Simulation summary

V2 W1 in Fd-3m, cubic, Mo replacing vanadium (Mo_V), sublattice concentration 1/16 by HSE06 → DOS near EF (about ±0.4 eV) 0.460 states/eV per atom
Fe5 Sn7 in I4mm, tetragonal, In replacing Sn (In_Sn) (site 1 of 3), sublattice concentration 1/21 by PBEsol → DOS near EF (about ±0.4 eV) 0.748 states/eV per atom, spin polarization near the Fermi level -41.51 %, net magnetic moment of the simulation cell (spin only) 20.92 μB, max. atomic spin moment ms 1.909 μB
digallium pentatelluride (Ga₂Te₅) in I4/m, tetragonal, Mo replacing Te (Mo_Te) (4-fold site), sublattice concentration 1/20 by HSE06 → computed maximum gap around the Fermi energy 1.529 eV, computed gap between the highest occupied and lowest unoccupied levels 1.529 eV, net magnetic moment of the simulation cell (spin only) 4 μB, max. atomic spin moment ms 3.282 μB; vs lab value: Ga2Te5 (I4/m): smallest direct gap 1.36 eV (film, optical absorption corrected for scattering)
Ca2CdI6 in C2/m, sheet, 3 layers by HSE06+D3 → E_vac − E_VBM 7.27 eV
Y12In3Al in P4/mmm, Sn substituting for In (site 2 of 2), 1 in 6 by HSE06 → DOS near EF (about ±0.4 eV) 1.080 states/eV per atom
Ge3 Zr5 in P6₃/mcm, hexagonal, Sn replacing Zr (Sn_Zr) (8-fold site), sublattice concentration 1/20 by r2SCAN → ΔE_sub 2.39 eV
O9 Sc1 Sr3 Ta2 in P-3m1, trigonal, neutral missing Sr atom (V_Sr) (site 2 of 2), vs. pure elements, 30 atoms/cell by LDA (remark: doubtful: it includes the strain energy of another functional's geometry) → E_f 3.23 eV
Zr3FeN in Cmcm, Al substituting for Fe, 1 in 6 by HSE06 → DOS near EF (about ±0.4 eV) 0.447 states/eV per atom
N4 Ta2 Ti1 W1 in P3m1, trigonal by PET-OMAD-S (machine-learned potential) → polycrystalline shear modulus in the Voigt-Reuss-Hill approximation 194.1 GPa, E_Hill 481.3 GPa, stiffness matrix element C11 561.1 GPa, stiffness matrix element C12 167.1 GPa, stiffness matrix element C13 166.3 GPa, stiffness matrix element C33 660.3 GPa
Hf3ZrTiSe10, sheet by r²SCAN+D3(BJ)-ATM → E_vac − E_CBM 5.33 eV
Rh2Al5 in P63/mmc, Mg substituting for Rh (12-fold site), 1 in 8 by r2SCAN → a 7.930 angstrom, c-axis length 7.901 angstrom, doped-site bond distance d_avg, averaged over the 12 nearest neighbours 2.766 angstrom, atomic volume change ΔΩ/Ω0 2.043 %
Al1 Ge2 La1 Ti1 in I-4m2, tetragonal, Mo replacing Ti (Mo_Ti), sublattice concentration 1/5 by HSE06 → DOS near EF (about ±0.4 eV) 0.458 states/eV per atom